Computed values

Q: What does PET-MAD-S 1.6 (machine-learned potential) give for In2O [Pn-3m, No. 224]?
A: The mean atomic volume is 20.6 Å³/atom.

Q: What does GGA-PBEsol give for LiTaO3 [P4/mbm, No. 127]?
A: The density is 6.934 g/cm3, the mean NN distance is 2.050 Å, the cell length a is 5.370 Å, the lattice parameter c is 3.918 Å and the smallest separation between any tantalum atom and another atom is 1.959 Å.
As measured, LiTaO3 (trigonal, R3c) has a density of 7.45 g/cm³ (single crystal, 298 K).

Q: What does r2SCAN+rVV10 give for PdRuSi2 [P21/m] (remark: doubtful: it includes the strain energy of another functional's geometry)?
A: The formation energy per atom is -0.61 eV atom⁻¹.

Q: What does vdW-DF-cx give for hexagonal diamond Si [P63/mmc]?
A: The Debye temperature derived from elastic moduli is 607.2 K.
When Si (diamond, Fd-3m) is measured, the Debye temperature is 640 K (300 K).

Q: What does SevenNet-0 (machine-learned potential) give for SrHf7 [Pmm2, No. 25] ((001) in-plane biaxial strain of +1.5%) (remark: doubtful: it relaxed to a cell whose proportions differ from the given one's by over 8%)?
A: The strain energy per atom is 2.534 meV atom⁻¹ and the mean in-plane stress (negative in compression) is 1.174 GPa.

Task: estimate the GGA-PBEsol result for Rb4GeS4 [P-43m] (-3% biaxial strain in the (001) plane).
Answer: average electron effective mass 0.44 m₀

Task: estimate the SevenNet-0 (machine-learned potential) result for GeSe2 [Fdd2] (remark: doubtful: it relaxed to a cell whose proportions differ from the given one's by over 8%).
Answer: mean atomic volume 35.9 Å³/atom

Q: What does revPBE give for Ag3Au3Sn2 [R3m, No. 160] (remark: doubtful: it includes the strain energy of another functional's geometry)?
A: The formation energy per atom is 0.04 eV atom⁻¹.

Q: What does PET-OMat-S (machine-learned potential) give for SnZnHgTe3 [Imm2]?
A: The mean atomic volume is 37.2 Å³/atom.

Q: What does DFT-LDA give for h-BN [P63/mmc] (-1% uniaxial strain along [1-100])?
A: The mean atomic volume is 8.6 Å³/atom.
As measured, unstrained BN (P63/mmc) has a volume of 9.04 Å³/atom (diffraction).

Q: What does SevenNet-0 (machine-learned potential) give for LaTa3O9 [C2/m, No. 12] (+2% [010] uniaxial strain, lateral dimensions fixed)?
A: The strain energy per atom is 5.098 meV atom⁻¹ and the uniaxial stress (+ tensile, − compressive) is 5.572 GPa.

Task: estimate the DFT-LDA result for TiHf2NbO8 [Pmmm, No. 47].
Answer: mean atomic volume 11.5 Å³/atom

Q: What does GGA-PBEsol give for YInGa2O6 [R3, No. 146]?
A: The static relative permittivity is 16.2.

Task: estimate the r²SCAN result for Ni3S2 [R32] (remark: without LO-TO splitting).
Answer: highest-frequency Γ mode without LO–TO splitting 357 1/cm
When it is measured, the highest zone-centre phonon is 351 cm⁻¹ (Raman).

Task: estimate the PBE+D3 result for GaAl3O6 [R3, No. 146].
Answer: calculated direct band gap 4.563 eV
In the lab, GaAl3O6 (alloy, R-3c) shows a band gap of 7.88 eV (film, XPS energy-loss onset).

Task: estimate the GGA-PBEsol result for Ba3SrSi8 [R32].
Answer: formation energy per atom -0.43 eV atom⁻¹